First-principles data

Task: estimate the Boltzmann equation in PET-MAD, on a structure that the potential relaxed and DFT didn't result for Zn2InPSe2 (P3m1) (temperature: 300).
Answer: ratio of coherences' conductivity κC to total lattice thermal conductivity at 300 K (Boltzmann equation, machine-learned force field) 1.17 %, relative weight of the four-phonon channel in the scattering of phonons that carry heat, from MLIP-based Boltzmann transport at 300 K 12.9 %, mean free path above which phonons carry half of the heat at 300 K (Boltzmann transport, machine-learned potential) 114.9 nm, κ_lat (a axis, 300 K, MLIP-BTE) 14.74 W/m·K, lattice thermal conductivity along the b axis at 300 K from the Boltzmann transport equation with a machine-learning potential 14.74 W/m·K and lattice thermal conductivity along [001] at 300 K obtained by solving the BTE with MLIP force constants 12.18 W/m·K

Task: estimate the r2SCAN meta-GGA result for Zn3SiAs2Se2 (P-4m2).
Answer: E_form -0.54 eV atom⁻¹

Q: What does DFT (PBEsol) give for Ti9Ge5Si2 (I-42m)?
A: The net spin moment is 0.00 μB per atom.

Task: estimate the r²SCAN+U result for FePt2TaO8 (Immm).
Answer: theoretical density 9.45 g cm⁻³ and signed distance to the hull of all other phases (positive above) 23 meV atom⁻¹

Task: estimate the r2SCAN meta-GGA result for LaLu2ScTe6 (Cmc21).
Answer: volume 34.0 Å³ per atom

Task: estimate the r2SCAN meta-GGA result for Sc2PdSi3 (P63/mmc).
Answer: E_form -0.81 eV atom⁻¹

Task: estimate the r2SCAN meta-GGA result for ScCoAlSi (Cmc21).
Answer: volume 14.6 Å³ per atom

Q: What does r²SCAN+rVV10 give for ZnAuPS4 (I-4)?
A: The volume is 19.9 Å³ per atom.

Task: estimate the r2SCAN meta-GGA result for the Zr6RuAl2 (21-30) surface (P-62m).
Answer: surface energy 1.83 J/m^2

Task: estimate the DFT (PBEsol) result for RuPt (P-6m2).
Answer: K0 316 GPa

Task: estimate the r²SCAN+rVV10 result for SrLa3Te4 (Pm-3m).
Answer: theoretical density 6.15 g cm⁻³, signed distance to the hull of all other phases (positive above) 22 meV atom⁻¹, cohesive energy (E_coh) 4.95 eV atom⁻¹ and DOS(EF) 0.53 per eV per atom

Q: What does r²SCAN+U give for ErCuO2 (P63/mmc)?
A: The ω_max(Γ) without LO-TO splitting is 734 1/cm, the strongest IR peak intensity normalized to the sum of all IR intensities is 62 %, the integrated intensity of the strongest infrared band is 1304 km/mol per formula unit, the total integrated infrared absorption intensity per unit volume is 35.13 km/mol per Å³ and the strongest IR peak wavenumber is 320 1/cm.

Q: What does r2SCAN meta-GGA give for Zr4O5N2 (I4cm)?
A: The G-modulus is 115 GPa and the Young's modulus is 296 GPa.

Task: estimate the HSE06 hybrid DFT result for ordered Mg0.75Cd0.25Se0.125S0.875 (P3m1) (temperature: 300).
Answer: largest eigenvalue of the κl tensor at 300 K (HSE06 + BTE) 14.61 W/m·K, mean phonon thermal conductivity κph at 300 K for isotopically pure material (Boltzmann transport, HSE06) 11.17 W/m·K, proportion of heat-carrying phonon scattering due to 4-phonon interactions at 300 K (Peierls-Boltzmann equation, HSE06 hybrid functional) 14.3 %, Λ50 at 300 K (phonon BTE, HSE06) 37.1 nm, a-axis lattice thermal conductivity at 300 K (BTE, HSE06) 14.61 W/m·K and κL along b at 300 K (BTE, HSE06) 14.61 W/m·K

Q: What does r²SCAN+rVV10 give for the (010) surface of CsPrGaPS2 (Cmcm) (remark: 4f levels left out)?
A: The ionisation energy is 2.55 eV.

Q: What does r2SCAN meta-GGA give for NbNiIr (Pnma)?
A: The net spin moment is 0.00 μB per atom.

Q: What does r²SCAN with the gap of HSE06, with independent particles give for Li2Ba6AgRe3N12 (P21/m)?
A: The k (film, λ = 193 nm) is 1.18 and the thin-film refractive index (n) at λ = 193 nm is 2.24.

Q: What does r²SCAN+rVV10 give for Ru3In2Sb5 (I-43m)?
A: The net spin moment is 0.00 μB per atom.

Task: estimate the r2SCAN meta-GGA result for the (10-10) surface of Hf2ZnN (P63/mmc).
Answer: work function φ 3.53 eV

Q: What does r²SCAN+rVV10 give for Ra2AuP (Fm-3m)?
A: The net spin moment is 0.00 μB per atom.

Task: estimate the r2SCAN meta-GGA result for HgSe (mercury selenide) (Pnma).
Answer: E_form -0.23 eV atom⁻¹
Measurements on HgSe (α, F-43m) find a formation enthalpy of -60 kJ/mol (298.15 K, third-law evaluation, gas flow vapour pressure).

Q: What does r²SCAN+rVV10 give for the (201) surface of Sr3GeS2 (C2/m) (remark: may be polar)?
A: The surface energy is 0.79 J/m^2.

Q: What does r²SCAN+rVV10 give for the CaNiCo2O6 (10-1) surface (C2/m) (spin-paired calculation)?
A: The surface energy is 1.48 J/m^2.

Q: What does r2SCAN meta-GGA give for the PbLa10S16 (110) surface (P-4)?
A: The ionisation energy is 4.98 eV.

Task: estimate the r2SCAN meta-GGA result for Mn4Fe3Co8Ge (Pm-3m).
Answer: K0 204 GPa

Q: What does r²SCAN+rVV10 give for Th2SCl2 (R-3m)?
A: The G-modulus is 16 GPa and the Young's modulus is 42 GPa.

Task: estimate the r2SCAN meta-GGA result for ZnIn2As2Br2 (Pmn21).
Answer: electron effective mass in the lightest direction 0.09 m_0, heaviest principal electron mass 0.42 m_0, electron density-of-states effective mass 0.17 m_0, energy of the next band above the CBM at the same k-point, relative to the CBM 1.33 eV, smallest splitting between the lowest and next conduction bands near the conduction band minimum 1.20 eV and magnitude of the exchange splitting of the conduction band edge 0.00 eV

Task: estimate the r²SCAN, from the optical spectrum result for Sr7Bi2F10 (I4/mmm).
Answer: Drude plasma frequency 3.41 eV

Task: estimate the r2SCAN meta-GGA result for Cs4NiPdSbP3 (Amm2) (temperature: 300).
Answer: phonon thermal conductivity κph in the direction where it is highest, from the Boltzmann equation with r2SCAN at 300 K 0.34 W/m·K, directionally averaged lattice thermal conductivity κl at 300 K for a monoisotopic composition (Peierls–Boltzmann equation, r2SCAN) 0.28 W/m·K, Γ_4ph/Γ_total of heat-carrying phonons at 300 K (r2SCAN, BTE) 18.8 %, phonon mean free path at which the normalized cumulative κL reaches 0.5 (BTE with r2SCAN, T = 300 K) 4.8 nm, lattice thermal conductivity along the a axis at 300 K from the Boltzmann transport equation with r2SCAN 0.33 W/m·K and phonon thermal conductivity along b at 300 K from r²SCAN Boltzmann transport calculations 0.34 W/m·K

Task: estimate the r2SCAN meta-GGA result for Sc2Ti3O9 (Cmc21).
Answer: K0 180 GPa

Task: estimate the HSE06 hybrid DFT result for GeSiB2As4O13 (P1).
Answer: ion-clamped dielectric constant 2.38, minimum optical phonon frequency at q = 0 18 1/cm and highest Γ-point phonon frequency including LO–TO splitting 1447 1/cm

Q: What does r²SCAN, harmonic give for BaS2 (C2/c) (element: Ba)?
A: The min ω_opt(Γ) (r2SCAN, < 0 if imaginary) is 68 1/cm, the frequency of the top phonon branch at Γ at the r2SCAN level, ignoring LO-TO splitting is 472 1/cm, the min. cell-doubling phonon freq. (r2SCAN, imaginary as negative) is 32 1/cm, the frequency of the most unstable phonon mode from r2SCAN (negative, or 0 if all modes are stable) is 0 1/cm, the maximum phonon frequency (r2SCAN) is 477 1/cm and the r²SCAN mean phonon frequency is 163 1/cm.
When BaS2 (C2/c) is measured, the highest zone-centre phonon is 474 cm⁻¹ (nanostructure, Raman).